First-principles data

Task: estimate the DFT-r2SCAN result for Mn substituting for Si in BaSi2 [P4332] (1 in 16) (remark: doubtful).
Answer: substitution energy 0.64 eV

Q: What does SevenNet-0 (machine-learned potential) give for a neutral vacant F site in PdAg2F6 [P-31m] (27-atom cell, from the pure elements)?
A: The defect formation energy is 1.94 eV.

Q: What does optB86b-vdW give for a neutral vacant Ru site (14-fold site) in Ru3GeSi2 [P4/mmm] (24-atom cell)?
A: The density of states within about 0.4 eV of the Fermi level is 0.284 states/eV per atom.

Q: What does PET-OMat-S (machine-learned potential) give for the (11-20) surface of SrCa2Mg2Ga2 [R-3m] (9.7 Å film)?
A: The surface energy is 0.64 J/m2.

Q: What does DFT-PBEsol give for a Sn-on-Bi substitution in Zr4Bi3 [I-43d] (1 in 12)?
A: The density of states within about 0.4 eV of the Fermi level is 0.758 states/eV per atom.

Task: estimate the DFT-PBEsol result for a (11-20)-oriented surface of V2RhC [P63/mmc] (4.2 Å film).
Answer: surface energy 3.19 J/m2

Q: What does DFT-r2SCAN give for marcasite-type NiSe2 [Pnnm]?
A: The lattice constant a is 4.895 Å, the lattice constant b is 6.003 Å and the lattice constant c is 3.648 Å.
As measured, NiSe2 (Pnnm) has a = 4.89, b = 5.96, c = 3.67 Å (X-ray powder diffraction, on the paper's own axes).

Task: estimate the TASK result for BaCrS2 [P4/nmm].
Answer: calculated band gap 0.00 eV

Task: estimate the DFT-r2SCAN result for Y4InSe3 [I4/mmm].
Answer: volume 25.6 Å³/atom

Task: estimate the MACE-MPA-0+D3(BJ) (machine-learned potential) result for Rb2TeBr6 (rubidium hexabromotellurate(IV)) [I4/m].
Answer: energy of formation -1.37 eV/atom

Task: estimate the r²SCAN+rVV10 result for MnFeAu4Pd3 [Cm].
Answer: density of states within about 0.4 eV of the Fermi level 0.471 states/eV per atom, spin polarisation near the Fermi level -39.03 %, largest spin moment on one atom 4.288 μB and energy of mixing from Mn2Au4Pd3 and Fe2Au4Pd3 in the C2/m structure -1.084 meV/atom

Task: estimate the DFT-PBEsol result for a (11-20)-oriented surface of CaBSi [P-6m2] (8.8 Å film).
Answer: calculated band gap 0.00 eV

Q: What does DFT (LDA) give for an Ir-on-Ti substitution in orthorhombic barium metatitanate (1 in 6)?
A: The net spin moment of the cell is 0.999 μB and the largest spin moment on one atom is 0.516 μB.

Q: What does DFT-PBEsol give for CaYPd4Al2 [P-6m2]?
A: The energy of formation is -0.85 eV/atom.

Task: estimate the r²SCAN+rVV10 result for a Sb-on-S substitution (next to 1 Bi and 2 In) in Bi2InS4I [C2/m] (1 in 24).
Answer: net spin moment of the cell 1 μB and largest spin moment on one atom 0.204 μB

Q: What does PET-OMat-S (machine-learned potential) give for In3AsSb2 [Cmc21]?
A: The energy of formation is 0.00 eV/atom.

Task: estimate the DFT-PBEsol result for P substituting for N (site 3 of 5) in Y2Sc3In3N8 [C2/m] (1 in 16).
Answer: calculated widest gap near the Fermi level 0.796 eV and calculated gap between filled and empty levels 0.796 eV

Q: What does r²SCAN+D3(BJ)-ATM give for a neutral Pd vacancy in RuPdAs [F-43m] (48-atom cell, from the pure elements)?
A: The defect formation energy is 1.12 eV.

Task: estimate the DFT-r2SCAN result for Ba2SrFe3O9 [P-3m1].
Answer: density 6.267 g/cm³, mean distance to the nearest neighbour 2.110 Å, lattice constant a 5.524 Å, lattice constant c 6.757 Å, mean distance from Ba to its 12 nearest neighbours 2.770 Å and mean distance from Sr to its 12 nearest neighbours 2.742 Å

Task: estimate the DFT-PBEsol result for a (010)-oriented surface of La3Mn2N5 [Immm] (7.5 Å film) (remark: not the ground state).
Answer: surface energy 1.32 J/m2

Task: estimate the DFT-HSE06 result for RbLiHgF6 [P312] (remark: doubtful: it includes the strain energy of another functional's geometry).
Answer: energy of formation -1.68 eV/atom

Q: What does DFT-r2SCAN give for neutral interstitial H in MgGeP2O8 [C2/m] (48-atom cell) (remark: doubtful)?
A: The net spin moment of the cell is 0.926 μB and the largest spin moment on one atom is 0.121 μB.

Task: estimate the DFT-HSE06 result for a Cl-on-S substitution (site 2 of 2) in BaHf4S8 [R-3m] (1 in 16).
Answer: density of states within about 0.4 eV of the Fermi level 0.301 states/eV per atom

Task: estimate the r²SCAN+D3(BJ)-ATM result for a (100)-oriented surface of RhPd5 [Cmmm] (7.7 Å film).
Answer: calculated band gap 0.00 eV

Q: What does DFT-HSE06 give for a Cl-on-Se substitution in Hg2Zn2SeTe3 [R3m] (1 in 4)?
A: The substitution energy is 0.46 eV.

Q: What does vdW-DF-cx give for a (110)-oriented surface of TiMo2Al [F-43m] (4.4 Å film)?
A: The density of states within about 0.2 eV of the Fermi level is 1.024 states/eV per atom.

Task: estimate the DFT-PBEsol result for a (100)-oriented surface of Ba4SnF10 [I4/m] (9.6 Å film).
Answer: electron affinity 1.13 eV

Task: estimate the optB88-vdW result for a (010)-oriented surface of CsHgFCl2 [P21/m] (6.7 Å film) (remark: doubtful: the cells may differ in a second way, such as a distortion that only some of them made, so their differences needn't come from the stated change).
Answer: calculated smallest direct gap 3.035 eV

Q: What does r²SCAN+D3(BJ) give for Ti2SnS4Te2 [Cm]?
A: The energy of formation is -0.96 eV/atom.

Task: estimate the DFT-PBEsol result for Li3RuO4 [P2/c].
Answer: calculated widest gap near the Fermi level 0.653 eV and calculated gap between filled and empty levels 0.653 eV

Q: What does PET-OMAD-S (machine-learned potential) give for Zn3CuS4 [P-43m]?
A: The bulk modulus is 78 GPa.

Q: What does DFT-PBEsol give for Ta3Ir4Al [P4/mmm]?
A: The density of states within about 0.4 eV of the Fermi level is 0.611 states/eV per atom.